DFT results

1. ordered Cs0.5Rb0.5AsO2 (Pmc2_1, No. 26): MACE-MPA-0+D3(BJ) (machine-learned potential) atomic volume 21.2 Å³/atom
2. ZnCa2N2 (I4/mmm, No. 139): PBE0@PBE computed largest gap near E_F 2.502 eV, computed HOMO-LUMO gap 2.502 eV; vs lab value: band gap 1.6 eV (crystalline ZnCa2N2, powder)
3. marshite (copper monoiodide), (110) facet, d_slab = 18.9 Å: optB86b-vdW+U (remark: doubtful: it includes the strain energy of another functional's geometry) surface energy γ 0.28 J m-2
4. InNi6As (P4/mmm, No. 123), point defect Al_In, 1 out of 4: PBEsol electronic density of states near the Fermi level (within about 0.4 eV) 0.689 states/eV per atom
5. PtNa2H6 (Fm-3m, No. 225), (110) facet, d_slab = 10.2 Å: PBEsol surface energy γ 0.28 J m-2
6. quaternary Heusler AlCoFeV (F-43m, No. 216), neutral point defect Vac_Co, simulation box of 32 atoms: PBEsol electronic density of states near the Fermi level (within about 0.4 eV) 0.803 states/eV per atom, spin polarization ratio near the Fermi energy 29.86 %, cell spin magnetic moment 4.605 Bohr magnetons, maximum atom-resolved spin moment 0.577 Bohr magnetons
7. cobalt metal (Fm-3m, No. 225), neutral point defect H_i, supercell size: 27 atoms, reference: pure elements: PBEsol defect formation energy -0.06 eV
8. Th2S3-type dititanium trioxide, (100) facet, d_slab = 7.9 Å: PBEsol (remark: doubtful: it includes the strain energy of another functional's geometry) surface energy γ 1.74 J m-2
9. SnZnSeTe (P3m1), Cu substituting for Sn (3-fold site), 1 in 8: LDA (remark: doubtful: it includes the strain energy of another functional's geometry) energy of substitution 1.08 eV
10. TaN, (10-10) film, about 8 Å thick, with Nb for the outermost Ta: PBEsol E_vac − E_F 4.10 eV
11. dihafnium silicide (I4/mcm, No. 140), neutral point defect V_Hf, Si-rich limit, 24-atom supercell: MACE-MPA-0 (machine-learned potential) defect formation energy 2.54 eV
12. ordered Sn1.5Ge0.5SiN4 (Pm, No. 6), point defect Ga_Sn (site 3 of 3), 1 out of 6: PBEsol lattice parameter a 7.897 Å, b lattice parameter 3.159 Å, c-axis lattice parameter 7.981 Å, average distance from the impurity site to the 4 nearest atoms 1.909 Å, change in cell volume per atom -2.571 %
13. 3R-niobium(IV) selenide, 2D sheet, 3 ML: PBEsol (remark: doubtful: the result may have an error that comes from the set-up or the analysis) E_vac − E_F 5.64 eV; vs lab value: NbSe2 (P63/mmc): work function 5.9 eV
14. fluorite-type PtSn2 (Fm-3m), neutral Sn-on-Pt antisite, 24-atom cell, Sn-rich: r²SCAN (remark: doubtful) defect formation energy 2.06 eV
15. TaSi4C5 (P3m1, No. 156), point defect P_C (site 3 of 5), 1 out of 20: r²SCAN lattice parameter a 3.147 Å, c-axis lattice parameter 13.29 Å, average distance from the impurity site to the 4 nearest atoms 2.237 Å, change in cell volume per atom 2.273 %
16. ZnK4P2 (R-3m, No. 166), neutral point defect V_Zn, simulation box of 28 atoms: r²SCAN computed largest gap near E_F 0.696 eV, computed HOMO-LUMO gap 0.000 eV
17. ordered Sn0.5Ge0.5S0.5Se0.5 (Pm, No. 6), 2D sheet, 4 ML: rVV10 computed minimum vertical band gap 0.926 eV
18. ScBiSb2Te6 (Pm): LDA electron effective mass 0.29 m_0
19. chalcopyrite silver gallium disulfide, (110) facet, d_slab = 4.0 Å: PBEsol E_vac − E_VBM 6.29 eV
20. Ru2PAs (Pmn21): PET-MAD-S 1.6 (machine-learned potential) G_Hill 84.57 GPa, aggregate Young's modulus Y (VRH) 219.1 GPa
21. AuCuSn2 (P-6m2), (11-20) surface, 6.5 Å film: PBE avg. NN distance r_NN 2.628 Å, film thickness t from the outermost nuclear positions 4.474 Å, shortest interatomic distance d_min 2.384 Å
22. Sr2ZrSnO6 (P4/mbm), (100) surface, 11.6 Å film: PBE avg. NN distance r_NN 2.134 Å, film thickness t from the outermost nuclear positions 10.77 Å, shortest interatomic distance d_min 1.935 Å
23. AlBNSb (P3m1, No. 156): LDA electronic density of states near the Fermi level (within about 0.4 eV) 0.103 states/eV per atom
24. ordered W0.25Mo0.75S2 (Pmm2, No. 25), neutral point defect V_Mo (site 3 of 3), supercell size: 24 atoms, reference: pure elements: MACE-MPA-0+D3(BJ) (machine-learned potential) defect formation energy 5.62 eV